Calculated properties

Formula; Space group; System; measured; Method; Result
spinel manganese chromite; -; -; bulk modulus 212 GPa (powder, 300 K, synchrotron XRD in helium-loaded diamond-anvil cell); r2SCAN+U; B_0 187 GPa
orthorhombic Na2ZnSe2; Ibam; -; band gap 2.9 eV (powder, diffuse reflectance); G0W0 with spin-orbit coupling; theoretical bandgap 3.6 eV
tetragonal LaAg2Si2; I4/mmm; -; volume 19.63 Å³/atom (diffraction); PBEsol; V/N 19 A^3/atom
monoclinic Rb2ZrTe3; P21/c; -; -; HSE06; theoretical bandgap 0.8 eV
tetragonal HgBeTe2; I-42d; -; -; r2SCAN; "shear modulus of elasticity 25 GPa; modulus of elasticity 64 GPa"
trigonal Cu18Sc17RhO36(10-10) surface; P-3m1; -; -; r2SCAN; surface energy 0.9 J/m2
1T-VSe2; P-3m1; scheme: MBD-FI, parts: layers; -; HSE06+TS (on r2SCAN+rVV10's structures); exfoliation energy per unit area (HSE06+TS-vdW) 31.1 meV Å⁻²
tetragonal La2MgAl7; P-4m2; -; -; r2SCAN; B_0 68 GPa